DFT results

rock-salt SnTe (Fm-3m) by LDA → volume 30.2 Å³/atom; vs experiment: volume = 31.11 Å³/atom (diffraction)
MgCdTe2 (P-4m2) by r²SCAN+rVV10 → energy relative to the Cm structure -1.49 meV/atom
InGaO3 (R3c), +0.8% uniaxial strain along [11-20] by PBEsol → volume 11.1 Å³/atom; vs experiment: unstrained InGaO3 (P63/mmc): volume = 11.42 Å³/atom (diffraction)
Li6LaYBi4 (P2/m) by SevenNet-0+D3(BJ) (machine-learned potential) → lowest optical phonon at the zone centre (negative if imaginary) 27.89 cm⁻¹
SnGe2S3 (Cm) by PET-OMAD-S (machine-learned potential) → shear modulus (Hill average) 21.95 GPa, Young's modulus (Hill average) 55.97 GPa, Poisson's ratio (Hill average) 0.275, longitudinal speed of sound in a polycrystal 3.871 km/s, transverse speed of sound in a polycrystal 2.158 km/s, elastic Debye temperature 258.7 K
WAsI (Pm) by r²SCAN+D3(BJ) → calculated band gap 0.00 eV
ordered SrZr0.5Ti0.5O3 (Pmm2) by vdW-DF-C09 (remark: doubtful: it includes the strain energy of another functional's geometry) → formation energy -3.58 eV/atom
spinel MgGa2O4 (Fd-3m), +1% biaxial strain in the (001) plane by PBE → energy relative to the unstrained cell 1.174 meV/atom, mean in-plane stress, positive in tension 1.857 GPa
CuPb3Se2Te2 (Pm) by SevenNet-0 (machine-learned potential) → lowest optical phonon at the zone centre (negative if imaginary) 23.11 cm⁻¹
Fe3Li3Se4 (Cm) by PBEsol (remark: not the ground state) → mean distance from the Li site to its first shell of neighbours 2.716 Å
LaPbAlTiO6 (P42/mmc), (001) biaxial strain, ε = -2% by PET-MAD-S 1.6 (machine-learned potential) → volume 11.2 Å³/atom
Nb3Sn (Pm-3m) by r2SCAN (remark: doubtful) → mean Fermi velocity 3.045 10⁵ m/s
WSeTe, two-dimensional structure, uniaxially strained in-plane by +1%, normal to a shortest lattice vector by GLLB-SC → hole mass (harmonic mean over directions) 0.431 m_e
TaZrS4 (P2/m) by PBE+D3(BJ) → volume 19.9 Å³/atom
Pb2SnNb3O9 (P-3m1), uniaxially strained by -2% along [11-20] by PBEsol → lattice constant c 7.044 Å, density 8.071 g/cm³, mean distance to the nearest neighbour 2.174 Å, shortest distance from O to its first shell of neighbours 2.015 Å, longest distance from O to its first shell of neighbours 2.021 Å, mean transverse strain 0.956 %
ZrSnS4, sheet by r2SCAN → calculated band gap 0.67 eV